Calculations on elpasolite Rb2NaGaF6 with AFQMC on cohesion (against r2SCAN) yield a correction by AFQMC to the cohesive energy of 0.01 eV per atom.

Experimentally, Na2ZnGeO4 (Pc) has a volume of 13.26 Å³/atom (diffraction). Calculations on Na2ZnGeO4 (Pc) with r²SCAN yield a volume of 13.2 Å³ per atom.

Calculations on a (010)-oriented surface of MgPdAu4 (C2/m, monoclinic) with r²SCAN yield a surface energy of 1.14 J/m².

With r2SCAN+rVV10, we obtain for BaCaSi (Pnma, orthorhombic) a magnetic moment of 0.00 μB per atom.

Calculations on CuNi3O4 (Cmmm, orthorhombic) with r2SCAN+U (remark: the magnetic order is undecided) yield a magnetic moment of 0.00 μB per atom.

In the lab, Cu9Fe9S16 (P-42m) shows a volume of 17.74 Å³/atom (diffraction). Calculations on mooihoekite (Cu9Fe9S16) with r²SCAN yield a volume of 17.4 Å³ per atom.

Experiment gives NiAs3 (Im-3) a density of 6.43 g/cm³ (skutterudite). Calculations on nickelskutterudite (NiAs3) (Im-3, cubic) with r2SCAN+rVV10 yield a density of 6.57 g/cm³, an energy above competing phases of 20 meV/atom, a cohesive energy of 3.73 eV/atom and a states at Fermi level of 0.59 per eV per atom.

With r²SCAN, we obtain for SmCuP2 (I4/mmm, tetragonal) (remark: 4f moments left out) a magnetic moment of 0.00 μB per atom.

With r²SCAN, we obtain for SbSe2 (C2/m, monoclinic) a formation energy of -0.24 eV per atom.

With the RPA on the spins' coupling (on r2SCAN+U's orbitals), we obtain for KFe4Si3O12 (P1) a lead of parallel spins by the RPA of -65 meV per magnetic atom.

With r2SCAN+rVV10, we obtain for AgZn2InTe4 (I-42m) a formation energy of -0.42 eV per atom.

With r²SCAN, we obtain for Y2IrGe2 (C2/m, monoclinic) an energy to give off solid Y of 1.59 eV per Y atom.

Calculations on CaCu2V2O8 (P21/c) with r2SCAN+U yield a bulk modulus of 75 GPa.

With r2SCAN+rVV10, we obtain for CdIn4Sb4S (R3m, rhombohedral) a formation energy of -0.28 eV per atom.

With r²SCAN, we obtain for NbMn6Ge6 (P6/mmm, hexagonal) a volume of 13.9 Å³ per atom.

With G0W0@r2SCAN, we obtain for C20H19O4NS (P1, triclinic) a calculated excess of the least direct gap over the band gap by G0W0, before the exciton of 0.01 eV.